DFT results

compound  symmetry  case  experiment  functional  remark  result
YNaSTe  R3m, no. 160  -  -  M06  -  computed min. direct gap 3.636 eV
ZnAlSbTe  R3m  +2% uniaxial strain along [1-100], other dimensions held  -  LC-ωPBE  -  computed min. direct gap 6.222 eV
ordered CdGeAs0.5P1.5  C2, no. 5  +2% uniaxial deformation along [100]  -  HSE  -  computed min. direct gap 1.302 eV; total energy per atom referenced to zero strain 2.356 meV per atom; axial stress under uniaxial loading (tensile positive) 1.650 GPa
BaSrLuAsO6  F-43m  -  -  HSE  -  computed min. direct gap 5.307 eV
GeSb2Se4  R-3m, no. 166  -2.25% uniaxial deformation along [0001]  -  HSE  -  computed min. direct gap 0.271 eV
NaIrSe2  R-3m, no. 166  -  -  DFT-LDA  -  computed min. direct gap 0.749 eV
ε-InSe  -  +1.5% uniaxial deformation along [11-20]  unstrained InSe (P-6m2): band gap 1.31 eV (4 K, near-band-edge photoluminescence peak)  DFT-LDA  doubtful: the gap is so narrow that the bands may be crossed or inverted  computed min. direct gap 0.081 eV
SnGeSi4  P3m1, no. 156  P = 4 GPa  -  PBE0-1/3  -  computed min. direct gap 2.124 eV
HfSe3  P2_1/m, no. 11  (001) in-plane biaxial strain of -1.5%, no out-of-plane cell relaxation  -  HSE06+D3(BJ)  doubtful: the result may have an error that comes from the set-up or the analysis  computed min. direct gap 0.736 eV; mean biaxial stress (tension positive) -2.258 GPa
SnCN2  P63/mmc  -  -  HSE  doubtful  computed min. direct gap 2.215 eV
RbIrS2  R-3m, no. 166  lattice fixed to that of CsIrS2  -  CAM-B3LYP  -  computed min. direct gap 5.363 eV
YInO3  Pnma  -  -  HISS  -  computed min. direct gap 5.191 eV